Simulation summary

## beta-RuP4
revPBE results
a-axis length: 4.763 Å
lattice constant b: 7.229 Å
lattice parameter c: 7.607 Å
unit-cell parameter α: 111.19 deg
lattice angle β: 90.37 deg
γ: 100.43 deg
measured: a = 4.713 Å (diffraction, on the paper's own axes)

## alpha-W2ZrO8
PBE0 results
a-axis length: 9.199 Å
measured: a = 9.158 Å (cubic)

## orthorhombic KV2O13I3 in Ima2, no. 46
r²SCAN+rVV10 results
a-axis length: 13.766 Å
lattice constant b: 10.113 Å
lattice parameter c: 7.941 Å
measured: a = 14.136, b = 10.201, c = 8.064 Å (293 K, diffraction, on the paper's own axes)

## sulvanite-type NbCu3Se4
r²SCAN0 results
a-axis length: 5.702 Å
measured: a = 5.654 Å (powder)

## orthorhombic GdSi in Pnma, no. 62
vdW-DF-cx results
a-axis length: 7.950 Å
lattice constant b: 3.839 Å
lattice parameter c: 5.716 Å
measured: a = 7.973, b = 3.858, c = 5.753 Å (diffraction, on the paper's own axes)

## tetragonal SnCoCu2S4 in I-42m, no. 121
PBE+D3 results
remark: D3 may have made this false
a-axis length: 5.345 Å
lattice parameter c: 10.562 Å
measured: a = 5.402, c = 10.805 Å (stannite, 300 K)

## orthorhombic Cs2SO4
BEEF-vdW results
a-axis length: 8.560 Å
lattice constant b: 6.408 Å
lattice parameter c: 11.283 Å
measured: a = 8.239, b = 6.256, c = 10.937 Å (diffraction, on the paper's own axes)

## monoclinic Yb3K6P5S20 in C2/c, no. 15
r²SCAN+D3 results
a-axis length: 26.954 Å
lattice constant b: 12.526 Å
lattice parameter c: 25.120 Å
lattice angle β: 118.03 deg